{"formula": "LaInO3", "sg": "No. 194", "case": "(0001)-plane biaxial strain: +1.2%", "xc": "DFT-HSE06", "volume [Å³ per atom]": 16, "measured": "unstrained LaInO3 (Pnma): volume = 13.97 Å³/atom (295 K, diffraction)"}
{"formula": "α-SnS", "sg": "Pnma", "xc": "DFT-r2SCAN", "lowest optical phonon at the zone centre (negative if imaginary) [cm⁻¹]": 38.09, "mean lattice thermal conductivity at 300 K [W/(m K)]": 2.665, "mean lattice thermal conductivity at 300 K with a single isotope of each element [W/(m K)]": 2.738, "measured": "thermal conductivity = 3.03 W/(m K) (single crystal, 298 K, lattice part, before Se alloying)"}
{"formula": "Sr2In", "sg": "No. 139", "xc": "PET-MAD-S 1.6 (machine-learned potential)", "remark": "without LO-TO splitting", "highest zone-center phonon frequency [cm⁻¹]": 101}
{"formula": "SnPd2Cu", "sg": "Fm-3m", "xc": "RPA@r2SCAN", "formation energy [eV per atom]": -0.5}